Simulation summary

Cd5Hg2S7 [I-4m2, tetragonal] by SevenNet-0 (machine-learned potential) => bulk modulus 49 GPa
LiVPtZn [F-43m] by LAK => mean electron mass 0.46 electron masses
CuPd2Zr [I4/mmm, tetragonal] by GGA-PBEsol => energy of formation -0.6 eV per atom
SiO2 [P6322] by r2SCAN+D4 => volume 16 Å³ per atom [experimental value: SiO2 (P3221): volume 12.58 Å³/atom (298 K, diffraction)]
ordered GeS1.5Te0.5, two-dimensional (2D) nanosheet, both in-plane lattice constants changed by +1.6% by GGA-PBEsol => calculated band gap 0.0 eV
Cu2Ni [Cmcm, orthorhombic] by r²SCAN => energy of formation 0.0 eV per atom
MgAuCl3 [R-3] by GGA-PBEsol => volume 22 Å³ per atom
C3H6NSb [C2/c, monoclinic] by r2SCAN+D3(BJ) (remark: doubtful) => lattice constant b 6.108 Å, lattice constant c 16.46 Å [experimental value: a = 11.313, b = 6.175, c = 16.701 Å (single crystal, 173 K, single-crystal X-ray diffraction, on the paper's own axes)]
CuF4Pb [C2/m, monoclinic] by LAK => largest spin moment on one atom 0.763 μB
AuK2Rb3Sb2 [R-3m, rhombohedral] by r2SCAN+SOC => volume 39 Å³ per atom
C10H5ClO3 [P-1, triclinic] by r2SCAN+D3(BJ) => volume 11 Å³ per atom [experimental value: volume 11.05 Å³/atom (100 K, diffraction)]
InBiSe2 [R3m], R3m order with 55% unlike pairs by r²SCAN => energy relative to the R3m order with 40% unlike pairs 27.88 meV/atom
Ag2CdSiS2Se2 [C2] by GGA-PBEsol => energy of formation -0.4 eV per atom
MnSe [Cmcm, orthorhombic], cell parameters taken from TiSe by PBEsol+DMFT => largest lasting moment of a d shell in the paramagnet 4.190 μB, largest instantaneous moment of a d shell 4.261 μB
MnB4 [Immm], -1.2% biaxial strain in the (100) plane by v2-sregTM => density of states within about 0.2 eV of the Fermi level 0.115 states/eV per atom, spin polarisation near the Fermi level -23.97 %, largest spin moment on one atom 0.614 μB
C6H18B3Cl6N3Pb3 [R3c, rhombohedral] by rVV10 (remark: doubtful) => hole mass (harmonic mean over directions) 1.563 m_e